{"formula": "InGa7Se7S", "sg": "No. 156", "xc": "SevenNet-0+D3(BJ) (machine-learned potential)", "atomic volume [Å3/atom]": 25}
{"formula": "Mg2SiO4", "sg": "Fd-3m", "case": "-2% biaxial strain in the (001) plane", "xc": "PET-OMat-S (machine-learned potential)", "atomic volume [Å3/atom]": 9, "measured": "unstrained Mg2SiO4 (Fd-3m): volume = 9.36 Å³/atom (diffraction)"}
{"formula": "Ti3Cr2Al2C3", "sg": "No. 166", "xc": "GGA-PBE", "atomic volume [Å3/atom]": 12}
{"formula": "TaNbWC3", "sg": "No. 156", "case": "-0.5% isotropic strain within the (0001) plane", "xc": "PET-OMat-S (machine-learned potential)", "atomic volume [Å3/atom]": 11}
{"formula": "ScGaMgO4", "sg": "No. 160", "xc": "GGA-PBEsol", "hole effective mass (harmonic mean over directions) [m_0]": 1.450}
{"formula": "tin dioxide (SnO2)", "sg": "No. 154", "xc": "rSCAN", "remark": "doubtful: it includes the strain energy of another functional's geometry", "ΔHf [eV/atom]": -1.5, "measured": "SnO2 (tetragonal, P42/mnm): formation enthalpy = -581 kJ/mol (293 K)"}
{"formula": "HfW2MoN4", "sg": "P-3m1", "case": "+2.4% biaxial strain in the (11-20) plane, other dimensions held", "xc": "r²SCAN", "mean density of states in a window of roughly ±0.2 eV centred on EF [states/eV per atom]": 0.363, "elastic strain energy [meV per atom]": 30.75, "mean in-plane stress σ∥ (positive = tensile) [GPa]": 18.95}
{"formula": "ordered Ge0.25Si0.75O2", "sg": "No. 65", "case": "+2.4% isotropic strain within the (001) plane", "xc": "PBE0@PBE", "theoretical lowest direct band-gap energy E_dir [eV]": 6.404}
{"formula": "PtNi3Al4", "sg": "No. 6", "xc": "GGA-PBEsol", "shortest Al nearest-neighbour distance [angstrom]": 2.379, "longest center-to-vertex distance in the Al coordination polyhedron [angstrom]": 2.955}
{"formula": "Mg3Cd2O5", "sg": "I4/mmm", "case": "+1.2% biaxial strain in the (100) plane", "xc": "GGA-PBEsol", "theoretical lowest direct band-gap energy E_dir [eV]": 1.902}
{"formula": "BaCaTi2O6", "sg": "No. 123", "case": "uniaxial [110] strain of -0.8%", "xc": "CHGNet 0.3.0 (machine-learned potential)", "elastic strain energy [meV per atom]": 0.570, "uniaxial stress (+ tensile, − compressive) [GPa]": -1.835}
{"formula": "HfTa3Si4", "sg": "No. 51", "case": "P = 1.5 GPa", "xc": "LDA", "atomic volume [Å3/atom]": 15}